PdF2-type magnesium fluoride, at 20 GPa by PBEsol (remark: without LO-TO splitting) → highest zone-center phonon frequency 580 cm⁻¹ [observed: MgF2 (rutile, P42/mnm) at ambient pressure: highest zone-centre phonon = 511.2 cm⁻¹ (single crystal, 300 K, Raman spectroscopy)]
Ru₂MoNb in P4/mmm, (100)-plane biaxial strain: +1.5%, cell clamped out of plane by PBEsol (remark: without LO-TO splitting) → highest zone-center phonon frequency 193 cm⁻¹
TaCaTe₃ in P6₃/mmc by PET-OMat-S (machine-learned potential) (remark: without LO-TO splitting) → highest zone-center phonon frequency 165 cm⁻¹
TaGe in F4̄3m by CHGNet 0.3.0 (machine-learned potential) (remark: without LO-TO splitting) → highest zone-center phonon frequency 222 cm⁻¹
FeVSb in F4̄3m by MACE-MPA-0+D3(BJ) (machine-learned potential) (remark: without LO-TO splitting) → highest zone-center phonon frequency 234 cm⁻¹
TiMnY₂O₆ in P4/mmm by MACE-MPA-0 (machine-learned potential) (remark: without LO-TO splitting) → highest zone-center phonon frequency 694 cm⁻¹
Al₃P₂As in Imm2, in the unit cell of Ga₃P₂As by r2SCAN+D3(BJ)-ATM (remark: without LO-TO splitting) → highest zone-center phonon frequency 450 cm⁻¹
rutile HfO2 in P42/mnm by PET-OMat-S (machine-learned potential) (remark: without LO-TO splitting) → highest zone-center phonon frequency 775 cm⁻¹ [observed: HfO2 (monoclinic, P21/c): highest zone-centre phonon = 774 cm⁻¹ (highest Raman-active mode, Raman spectroscopy)]
MgZn2O3 in P-3m1, at 9 GPa by PBE (remark: without LO-TO splitting) → highest zone-center phonon frequency 577 cm⁻¹
Ga₃Ni₉C in P4/mmm by PET-OMat-S (machine-learned potential) (remark: without LO-TO splitting) → highest zone-center phonon frequency 676 cm⁻¹
HgNi₂Si in P4/mmm, at 16 GPa by PET-OMat-S (machine-learned potential) (remark: without LO-TO splitting) → highest zone-center phonon frequency 362 cm⁻¹
ordered AlAs₀.₂₅Sb₀.₇₅ in R3m, (0001)-plane biaxial strain: +3%, cell clamped out of plane by PET-OMat-S+D3(BJ) (machine-learned potential) (remark: without LO-TO splitting) → highest zone-center phonon frequency 344 cm⁻¹
Zr₂SnBaO₆ in Pmm2 by SevenNet-l3i5 (machine-learned potential) (remark: without LO-TO splitting) → highest zone-center phonon frequency 654 cm⁻¹
Sc₂ZnS₂Se₂ in Cmm2 by SevenNet-0+D3(BJ) (machine-learned potential) (remark: without LO-TO splitting) → highest zone-center phonon frequency 312 cm⁻¹
MgAl2O4 in Imma by PBE (remark: without LO-TO splitting) → highest zone-center phonon frequency 735 cm⁻¹ [observed: MgAl2O4 (cubic spinel, Fd-3m): highest zone-centre phonon = 768 cm⁻¹ (single crystal, confocal Raman)]
TiSiO₄ (titanium orthosilicate) in I4₁md by rigid-ion Morse (force field) (remark: without LO-TO splitting) → highest zone-center phonon frequency 983 cm⁻¹
CaH₂O₂, 2D sheet, biaxially strained in plane by -3% by PBEsol (remark: without LO-TO splitting) → highest zone-center phonon frequency 3803 cm⁻¹
Sn2GeC in P3m1 by SevenNet-l3i5 (machine-learned potential) (remark: without LO-TO splitting) → highest zone-center phonon frequency 452 cm⁻¹
fluorite-type LaH2 in Fm-3m by optB88-vdW (remark: without LO-TO splitting) → highest zone-center phonon frequency 966 cm⁻¹
ordered MoSe₁.₅Te₀.₅ in P3m1 by PBE+D3(BJ) (remark: without LO-TO splitting) → highest zone-center phonon frequency 343 cm⁻¹
PtMo in P4/mmm by MACE-MPA-0 (machine-learned potential) (remark: without LO-TO splitting) → highest zone-center phonon frequency 168 cm⁻¹
CuAgCl₂ in R3m by GFN1-xTB (tight binding) (remark: without LO-TO splitting) → highest zone-center phonon frequency 260 cm⁻¹
CdZrCSe in P3m1, -2% uniaxial strain along [0001] by PBE (remark: without LO-TO splitting) → highest zone-center phonon frequency 736 cm⁻¹
beta-Sn in I41/amd by PBEsol (remark: without LO-TO splitting) → highest zone-center phonon frequency 134 cm⁻¹ [observed: highest zone-centre phonon = 125.1 cm⁻¹ (beta-Sn, body-centred tetragonal, 300 K, Raman scattering)]